Computed values

hybrid DFT (HSE06) run on La4O7Pd in C2/m, monoclinic, -1.5% uniaxial strain along [100] finished: theoretical band gap = 2.2 eV
DFT (PBEsol) run on Ge3S4Sn in Pmmm, orthorhombic, at 1.5 GPa finished: density of states within about 0.2 eV of the Fermi level = 0.043 states/eV per atom
SCAN+rVV10 run on C22H14 (pentacene) in P-1, triclinic, at 2 GPa finished: volume = 8 Å³ per atom; vs experimental value: C22H14 (P-1) at ambient pressure: volume 9.68 Å³/atom (293 K, diffraction)
HSE12 run on C6H10S6 in C2, monoclinic, at 6 GPa finished: theoretical band gap = 2.8 eV
EAM (force field) run on Co4Pt2TaTi in Pmm2, orthorhombic finished: lowest optical phonon at the zone centre (negative if imaginary) = 96.31 cm⁻¹
DFT (PBEsol) run on CSSc4Se in Imma, orthorhombic finished: density of states within about 0.4 eV of the Fermi level = 0.584 states/eV per atom
rev-vdW-DF2 run on Pt2PdMn3 in P3m1, spins ferromagnetic finished: density of states within about 0.4 eV of the Fermi level = 1.278 states/eV per atom, spin polarisation near the Fermi level = 20.25 %, largest spin moment on one atom = 3.423 μB
r2SCAN50 run on C2Cu2N2OSe in P3m1, trigonal finished: theoretical band gap = 3.6 eV